Simulation summary

[GGA-PBE] A15 Nb3Al (Pm-3n): mean density of states in a window of roughly ±0.2 eV centred on EF = 1.455 states/eV per atom
[r²SCAN] PtPdTe4 (P21/c): formation energy per atom = -0.29 eV/atom
[PBE+D3(BJ)] cadmium mercury selenide (CdHgSe2) (R3m) (remark: doubtful: it includes the strain energy of another functional's geometry): relative total energy (P4/mmm phase taken as zero) = -61.51 meV/atom
[r²SCAN] LaRu3GeSi (P63/mmc): mean density of states in a window of roughly ±0.4 eV centred on EF = 0.804 states/eV per atom
[PET-OMat-S (machine-learned potential)] H12CrP4Cl2I (C2/m): formation energy per atom = -0.31 eV/atom
[DFT-LDA] monoclinic cobalt monogermanide, (001) plane strained biaxially by +2.4%, remaining dimensions unchanged: mean density of states in a window of roughly ±0.2 eV centred on EF = 0.575 states/eV per atom, mean in-plane stress (negative in compression) = 9.094 GPa
[PBE+U] manganese mercury vanadium oxide (MnHgVO4) (Cmcm): total magnetic moment per atom = 0.00 μB/atom
[GGA-PBEsol] ScTaFe4 (P-6m2), spins ferromagnetic: lattice constant a = 4.784 Å, c-axis lattice parameter = 7.806 Å, crystal density = 9.644 g/cc, average nearest-neighbor distance ⟨dNN⟩ = 2.515 Å
[r²SCAN] titanium tungsten carbide (TiWC) (P3m1): formation energy per atom = -0.55 eV/atom
[PBE+D3] LaCuSTe (P21/c), (010) biaxial strain, ε = -1.5%: orientationally averaged effective hole mass (harmonic average) = 0.279 m0, E_strain = 3.851 meV/atom, mean in-plane stress (negative in compression) = -1.848 GPa
[GGA-PBE] lead cadmium sulfide (PbCdS2) (P4/mmm), P = 3 GPa: mean density of states in a window of roughly ±0.2 eV centred on EF = 0.138 states/eV per atom
[GGA-PBEsol] MnZnS2 (Cm), +2% biaxial strain in the (010) plane, other dimensions held: maximum local spin moment = 4.057 Bohr magnetons, E_strain = 7.151 meV/atom, mean in-plane stress (negative in compression) = 2.971 GPa
[SevenNet-0 (machine-learned potential)] Ti3MoSi2C6 (C2), (001) biaxial strain, ε = +1%: volume per atom = 12.2 Å³ per atom
[DFT-LDA] 1T-platinum(IV) selenide (P-3m1), P = 1 GPa: mean density of states in a window of roughly ±0.2 eV centred on EF = 0.255 states/eV per atom, Fermi-surface average of vF = 4.870 10⁵ m/s
[GGA-PBE] C15 ZrZn2: volume per atom = 16.9 Å³ per atom [measured: volume = 16.86 Å³/atom (diffraction)]
[GGA-PBEsol] trititanium aluminide (I4/mmm): formation energy per atom = -0.26 eV/atom [measured: Ti3Al (P63/mmc): formation enthalpy = -96 kJ/mol]
[optB88-vdW] TaReS2Se2 (P3m1): calculated energy band gap = 0.00 eV
[r²SCAN+rVV10] AlB3As4 (Imm2): calculated smallest valence-to-conduction band gap at the same k-point = 0.978 eV
[GGA-PBE] wurtzite boron nitride, [11-20] axis strained uniaxially by -2.4%: volume per atom = 5.8 Å³ per atom [measured: unstrained BN (F-43m): volume = 5.91 Å³/atom (diffraction)]
[r²SCAN] β-trisilicon tetranitride (remark: without LO-TO splitting): top zone-centre optical mode = 1069 cm-1 [measured: highest zone-centre phonon = 1047 cm⁻¹ (Raman)]
[GGA-PBE] GeSiO4 (P-6m2), on the lattice of HfSiO4 (remark: doubtful): orientationally averaged effective hole mass (harmonic average) = 1.930 m0
[DFT-LDA] tungsten molybdenum telluride (WMoTe4) (P-6m2) (remark: doubtful: it includes the strain energy of another functional's geometry): formation energy per atom = -0.19 eV/atom
[vdW-DF-cx] WO3 (Pm-3m), -4.5% uniaxial strain along [001] (remark: without LO-TO splitting): top zone-centre optical mode = 809 cm-1
[GGA-PBE] TiMoN2 (P-6m2), -2% biaxial strain in the (10-10) plane: calculated energy band gap = 0.00 eV